First-principles data

r²SCAN+rVV10 run on GeS (space group P21/m) finished: average volume per atom = 21 Å^3/atom [experimental value: GeS (Pnma): volume = 20.54 Å³/atom (diffraction)]
DFT (r2SCAN) run on Ga6NP5 (space group P3m1), +1% biaxial (0001) strain at constant perpendicular cell length finished: mean nearest-neighbor separation = 2.270 angstrom, distance from gallium to the closest atom in its first coordination shell = 1.961 angstrom, first-shell Ga bond distance (max.) = 2.362 angstrom
DFT (r2SCAN) run on Li2HgSiS3Se (space group Cm) (remark: doubtful) finished: orientationally averaged effective hole mass (harmonic average) = 1.430 mₑ
DFT (r2SCAN) run on Rb2HgF6 (space group Fm-3m), uniaxial strain ∥ [001]: +1.6%, transverse dimensions constant (remark: doubtful: the average over energy may be far from the value at the Fermi level itself, and can even change the other way) finished: near-Fermi-level density of states (DOS, window half-width ≈ 0.2 eV) = 0.973 states/eV per atom
DFT (PBEsol) run on AgAlHBr3 (space group P1) finished: heat of formation = -0.7 eV per atom
DFT (r2SCAN) run on Hf2CoAl3 (space group P63/mmc) finished: average volume per atom = 16 Å^3/atom
PET-OMat-S (machine-learned potential) run on Cr3Pd (space group Pm-3n) finished: Voigt–Reuss–Hill shear modulus = 51.99 GPa, Young's modulus E in the Hill approximation = 134.7 GPa, elastic stiffness c11 = 248.8 GPa, elastic stiffness c12 = 40.53 GPa, elastic stiffness c44 = 31.35 GPa, Poisson's ratio (Voigt–Reuss–Hill average) = 0.296
TM run on hexagonal ε-niobium(III) nitride, P = 6 GPa finished: average volume per atom = 11 Å^3/atom [experimental value: NbN (Fm-3m) at ambient pressure: volume = 10.52 Å³/atom (diffraction)]
SCAN run on Ca3Ga2O6 (space group I4/mmm) finished: average volume per atom = 12 Å^3/atom
rev-vdW-DF2+SOC run on dhcp Co (space group P63/mmc) finished: near-Fermi-level density of states (DOS, window half-width ≈ 0.2 eV) = 0.931 states/eV per atom, highest spin magnetic moment among all atomic sites = 1.580 μ_B, highest atom-resolved orbital moment mL in absolute value = 0.065 μ_B [experimental value: Co (phase not stated): ordered moment = 1.71 μB (for Co, spin moment, 3d plus 4s, neutron diffraction)]
GW (G0W0 from r²SCAN) run on Sr2HgAsSb (space group Cmc21), (001) plane strained biaxially by +1% finished: theoretical min. direct gap = 0.406 eV
DFT (LDA) run on InAl2NAs2 (space group P3m1) (remark: doubtful: it includes the strain energy of another functional's geometry) finished: heat of formation = -0.3 eV per atom